Computed values

At the MACE-MPA-0 (machine-learned potential) level, rhombohedral Ag3AuO2 (space group R-3m, rhombohedral) shows an incompressibility of 68 GPa.

At the r2SCAN+D3(BJ) level, triclinic ordered HfSe2I0.5Br1.5 (space group P1, triclinic) shows a density of 6.027 g/cm³, a mean distance to the closest neighbouring atom of 2.571 Å, a length of lattice vector a of 6.854 Å, a b of 7.067 Å, a unit-cell parameter c of 7.186 Å and a mean I–neighbor distance (2 nearest neighbors) of 2.947 Å.

According to MACE-MPA-0 (machine-learned potential), rhombohedral TcAgF6 (space group R-3, rhombohedral) has a VRH shear modulus G of 4.43 GPa, a Hill-averaged Young's modulus of 11.47 GPa, an elastic stiffness c11 of 17.50 GPa, an elastic stiffness c12 of 2.13 GPa, an elastic stiffness c13 of 6.97 GPa and an elastic stiffness c33 of 17.07 GPa.

According to BLYP, SrCoO6I (space group P312) (on the lattice of SrRhO6I) (remark: without LO-TO splitting) has a highest Γ-point phonon frequency of 585 cm⁻¹.

At the MACE-MPA-0 (machine-learned potential) level, K2PdH6 (space group Fm-3m) shows a mean atomic volume of 15.4 Å³/atom.

At the vdW-DF-cx level, tetragonal V2WRh (space group P4/mmm, tetragonal) (remark: doubtful) shows a mean Fermi velocity ⟨vF⟩ of 2.448 10⁵ m/s.

According to CHGNet 0.3.0 (machine-learned potential), InGaPSb (space group Pmm2) (+3% uniaxial strain along [100]) (remark: doubtful: it relaxed to a cell whose proportions differ from the given one's by over 8%) has a strain energy per atom of 1.399 meV per atom and a uniaxial tensile stress (negative in compression) of 0.514 GPa.

At the r2SCAN+D3(BJ) level, cubic ordered FrBa0.5Sr0.5F3 (space group Fm-3m, cubic) shows a mean atomic volume of 23.7 Å³/atom.

At the rVV10 level, tetragonal CuNi4AlP (space group P4/mmm, tetragonal) shows a formation energy from the elements of -0.42 eV atom⁻¹.

According to MACE-MPA-0 (machine-learned potential), tetragonal Y3CoNi2 (space group P4/mmm, tetragonal) has a lowest zone-centre optic mode frequency (negative when imaginary) of 60.05 cm⁻¹.

According to DFT-PBEsol, CdTiWO6 (space group P312) has a formation energy from the elements of -2.29 eV atom⁻¹.

At the DFT-PBEsol level, tetragonal AgBSe2 (space group I-42d, tetragonal) shows a mean atomic volume of 18.6 Å³/atom.

According to DFT-r2SCAN, rhombohedral Sr3V2O8 (space group R-3m, rhombohedral) ((10-10) plane strained biaxially by -1.5%) has a strain energy per atom of 3.746 meV per atom and an average in-plane normal stress (+ tensile, − compressive) of -2.914 GPa.

According to PET-OMat-S (machine-learned potential), tetragonal BaAgAu2Ga (space group I-4m2, tetragonal) has a lowest zone-centre optic mode frequency (negative when imaginary) of 34.65 cm⁻¹.

According to HSE06+D3, orthorhombic B2Se2ClF (space group Amm2, orthorhombic) has a mean atomic volume of 24.7 Å³/atom.

At the DFT (LDA) level, orthorhombic V2Al (space group Cmcm, orthorhombic) shows a density of states within about 0.2 eV of the Fermi energy of 0.879 states/eV per atom.

According to DFT-HSE06, Mo3Ag (space group Cmmm) has a calculated bandgap energy of 0.00 eV.

At the DFT-PBEsol level, hexagonal BaRuFeS6 (space group P-6m2, hexagonal) shows a formation energy from the elements of -0.66 eV atom⁻¹.

According to optB88-vdW, cubic TiNi2Si (space group Fm-3m, cubic) (remark: without LO-TO splitting) has a highest Γ-point phonon frequency of 288 cm⁻¹.

At the DFT-PBEsol level, rhombohedral HgIn2Se2 (space group R-3m, rhombohedral) (remark: doubtful: it relaxed to a cell whose proportions differ from the given one's by over 8%) shows a Debye characteristic temperature from elastic data of 127.5 K.

At the DFT-r2SCAN level, L21 MnCo2Ge (5 GPa) shows a length of lattice vector a of 5.643 Å, a density of 9.072 g/cm³, a mean distance to the closest neighbouring atom of 2.443 Å, a shortest Ge–neighbor distance in the first coordination shell of 2.443 Å, a maximum first-shell Ge–neighbour separation r_max of 2.443 Å and a volumetric strain of -2.212 %. Experimentally, MnCo2Ge (L2_1 full Heusler, Fm-3m) at ambient pressure has a = 5.743 Å.

At the DFT-r2SCAN level, monoclinic ordered Ga0.75Al0.25Sb0.25P0.75 (space group Pm, monoclinic) (fixed Ga3AlSbAs3 cell) shows a lowest zone-centre optic mode frequency (negative when imaginary) of 61.08 cm⁻¹.

At the HSE03 level, trigonal ordered Cd0.5Hg0.5Se0.25Te0.75 (space group P3m1, trigonal) shows a calculated bandgap energy of 0.00 eV.

At the DFT-r2SCAN level, ZrGe2O6 (space group P-31m) (+4.5% shear strain between [11-20] and [0001]) shows a low-frequency dielectric constant of 22.3.